Simulation summary

| Formula | Space group | Case | Functional | Remark | Result | experiment |
|---|---|---|---|---|---|---|
| Pt | Fm-3m, no. 225 | - | AM05 | - | near-Fermi-level density of states (DOS, window half-width ≈ 0.2 eV) 1.768 states/eV per atom; avg. Fermi velocity v_F 4.349 10⁵ m/s; Voigt–Reuss–Hill shear modulus 69.46 GPa; Young's modulus (Voigt–Reuss–Hill average) 193.1 GPa; elastic stiffness coefficient c11 364.8 GPa; elastic stiffness coefficient c12 256.9 GPa | shear modulus = 64 GPa (approximate, sample dependent), Young's modulus = 168 GPa (fcc), C11 = 347 GPa (cubic, single crystal, 298 K), C12 = 251 GPa (cubic, single crystal, 298 K) |
| ScTlS2 | P63/mmc, no. 194 | biaxially strained by +1% in the (0001) plane | GW (G₀W₀@PBEsol) | - | computed minimum vertical band gap 2.930 eV | - |
| NbFeSr2O6 | P4/mmm, no. 123 | in the Ba2FeNbO6 lattice | r2SCAN+rVV10 | - | near-Fermi-level density of states (DOS, window half-width ≈ 0.2 eV) 0.142 states/eV per atom; electron spin polarization in an energy window around E_F -57.39 %; highest spin moment of any atom 4.028 μ_B | - |
| Ge8Si7C | Cm, no. 8 | -1.6% [001] uniaxial strain | DFT (r2SCAN) | - | near-Fermi-level density of states (DOS, window half-width ≈ 0.4 eV) 0.067 states/eV per atom | - |
| AlIn3O6 | Cm, no. 8 | - | MACE-MPA-0 (machine-learned potential) | without LO-TO splitting | maximum zone-center phonon frequency (no LO-TO splitting) 671 1/cm | - |
| rock-salt ScN | Fm-3m | on the lattice of HfN | DFT (PBEsol) | - | bulk modulus K 196 GPa | ScN (Fm-3m): bulk modulus = 221 GPa (powder, synchrotron XRD in a diamond anvil cell to 53.9 GPa) |
| VS2 | - | atomically thin sheet, uniaxially strained by +1.5% along a shortest lattice vector, transverse dimensions unchanged | DFT (LDA) | - | near-Fermi-level density of states (DOS, window half-width ≈ 0.2 eV) 0.916 states/eV per atom; electron spin polarization in an energy window around E_F -9.30 %; highest spin moment of any atom 0.252 μ_B | - |
| PbZrNBi | P3m1, no. 156 | - | PET-OMAD-S (machine-learned potential) | - | average volume per atom 24.1 Å³/atom | - |
| CeCsO2 | P4/mmm, no. 123 | - | rSCAN | doubtful | near-Fermi-level density of states (DOS, window half-width ≈ 0.2 eV) 0.382 states/eV per atom; electron spin polarization in an energy window around E_F 74.41 % | - |
| δ-TiN | - | - | RPBE | without LO-TO splitting | maximum zone-center phonon frequency (no LO-TO splitting) 487 1/cm | - |
| NbHfSr2O6 | P4/mmm, no. 123 | - | SevenNet-l3i5 (machine-learned potential) | - | Voigt–Reuss–Hill shear modulus 72.81 GPa; Young's modulus (Voigt–Reuss–Hill average) 190.5 GPa; isotropic Poisson ratio (VRH) 0.308; polycrystalline P-wave velocity 6.383 km s⁻¹; polycrystalline shear wave velocity 3.362 km s⁻¹; θ_D^el 464.5 K | - |
| GaBAs2 | R3m, no. 160 | biaxially strained by +1% in the (10-10) plane | CHGNet 0.3.0 (machine-learned potential) | - | strain-induced change in total energy 1.195 meV atom⁻¹; average in-plane stress (σ_xx + σ_yy)/2 (tensile > 0) 0.965 GPa | - |
| GaAlN2 | P3m1, no. 156 | -1.5% axial strain along [1-100] at fixed cross-section | DFT (LDA) | - | hole conductivity effective mass (directional harmonic mean) 0.595 mₑ; strain-induced change in total energy 2.882 meV atom⁻¹; uniaxial stress (tension positive) -5.823 GPa | - |
| In3GaAsSb3 | Amm2 | - | DFT (r2SCAN) | - | lattice parameter a 4.478 Å; b 8.973 Å; lattice parameter c 12.70 Å; density 5.561 g/cm3; average nearest-neighbor distance 2.660 Å | - |
| GeBi2Te4 | - | sheet, +0.8% biaxial strain in its plane | DFT (PBEsol) | - | lowest optical phonon frequency at Γ (imaginary shown as negative) 31.21 1/cm | - |
| Nb2TaN3 | Cm, no. 8 | (001) in-plane biaxial strain of -2.4%, no out-of-plane cell relaxation | PET-OMAD-S (machine-learned potential) | - | strain-induced change in total energy 30.24 meV atom⁻¹; average in-plane stress (σ_xx + σ_yy)/2 (tensile > 0) -20.12 GPa | - |
| Ni2Hf3Si3 | Cmcm, no. 63 | biaxially strained by -0.8% in the (010) plane | DFT (r2SCAN) | - | lattice parameter a 3.790 Å; b 9.873 Å; lattice parameter c 12.74 Å; density 10.27 g/cm3; average nearest-neighbor distance 2.433 Å; shortest Ni–neighbor distance in the first coordination shell 2.259 Å | Ni2Hf3Si3 (Cmcm): a = 3.831, b = 9.862, c = 13.003 Å (diffraction, on the paper's own axes); unstrained Ni2Hf3Si3 (orthorhombic, Cmcm): density = 9.97 g/cm³ (X-ray density, X-ray diffraction) |
| In2O | Pn-3m, no. 224 | - | DFT (PBE) | - | near-Fermi-level density of states (DOS, window half-width ≈ 0.2 eV) 0.550 states/eV per atom; elastic stiffness coefficient c11 57.64 GPa; elastic stiffness coefficient c12 36.36 GPa; elastic stiffness coefficient c44 -10.83 GPa | - |
| NiSi | Pmmn, no. 59 | -1.5% [100] uniaxial strain | DFT (r2SCAN) | without LO-TO splitting | maximum zone-center phonon frequency (no LO-TO splitting) 419 1/cm | NiSi (Pnma): highest zone-centre phonon = 398 cm⁻¹ (film, Raman scattering at room temperature) |
| Zn2SSe | P3m1 | +1.6% biaxial strain in the (0001) plane, other dimensions held | DFT (PBEsol) | - | m_e* 0.13 mₑ | - |
| MnTe | P63/mmc, no. 194 | biaxially strained by +1% in the (11-20) plane | WC | doubtful | near-Fermi-level density of states (DOS, window half-width ≈ 0.2 eV) 0.344 states/eV per atom | - |
| SnGeSSe | - | sheet, +2% biaxial strain in its plane | DFT (LDA) | - | strain-induced change in total energy 6.167 meV atom⁻¹; mean in-plane 2D stress (positive = tensile) 1.193 N/m | - |
| Ti3ZrTe4P2 | - | atomically thin sheet, biaxially strained in plane by +4.5% | DFT (PBEsol) | - | near-Fermi-level density of states (DOS, window half-width ≈ 0.2 eV) 0.393 states/eV per atom; strain-induced change in total energy 39.61 meV atom⁻¹; mean in-plane 2D stress (positive = tensile) 5.820 N/m | - |
| In6N5P | Cm, no. 8 | - | PET-MAD-S 1.6 (machine-learned potential) | without LO-TO splitting | maximum zone-center phonon frequency (no LO-TO splitting) 579 1/cm | - |